Computed values

O6 P1 Pb1 Sb1 (space group P312) was studied in PBE, where its crystallographic density D_x equals 6.292 g/cm³, its average distance from each atom to its closest neighbor equals 1.874 Å, its lattice parameter along the a axis equals 5.028 Å, its c lattice constant equals 5.495 Å and its avg. NN distance at the P site (6 neighbors) equals 1.755 Å.
BaSnHf2O6 (space group P4/mmm) (at 5 GPa) was studied in revPBE, where its atomic volume equals 14.4 Å3/atom.
Within LDA, O6 Sb2 W1 (space group Aea2) (-3% biaxial strain in (001), no Poisson relaxation) (remark: doubtful) is found to have an energy difference ΔE with respect to the unstrained lattice of 19.94 meV/atom.
Within PBE, C2 Cr1 Ti1 (space group P4/mmm) (remark: doubtful) is found to have a lowest optical phonon frequency at Γ (imaginary shown as negative) of 224.1 1/cm.
Within rev-vdW-DF2, B2 Ga2 N3 P1 (space group Pmm2) is found to have a formation energy per atom of -0.07 eV atom⁻¹.
Within PET-OMAD-S (machine-learned potential), C2 Hf1 N1 Zr2 (space group P3m1) is found to have a lowest optical phonon frequency at Γ (imaginary shown as negative) of 119.1 1/cm.
CuInW2O8 (space group P2) (-2% uniaxial strain along [001]) was studied in PET-OMAD-S+D3(BJ) (machine-learned potential), where its atomic volume equals 11.3 Å3/atom. In experiments on unstrained CuInW2O8 (C2/c), the volume is 11.68 Å³/atom (diffraction).
Ge1 Pb14 Sn1 (space group P-42m) was studied in PBE (remark: without LO-TO splitting), where its ω_max(Γ) equals 153 1/cm.
Within PBE, Ba1 Ca1 O6 Ti2 (space group P4/mmm) (at the lattice parameters of BaSrTi₂O₆) is found to have a calculated E_g of 1.86 eV.
Within PBEsol, Ge1 N4 Si2 (space group P2₁/m) is found to have an atomic volume of 11.1 Å3/atom.
Within PBE, O7 Sc2 Ti2 (space group C2/m) is found to have a calculated E_g of 3.68 eV.
Within EAM (force field), NiPd3 (space group Pm-3m) (on the lattice of Al3Ni) is found to have a B_0 of 113 GPa.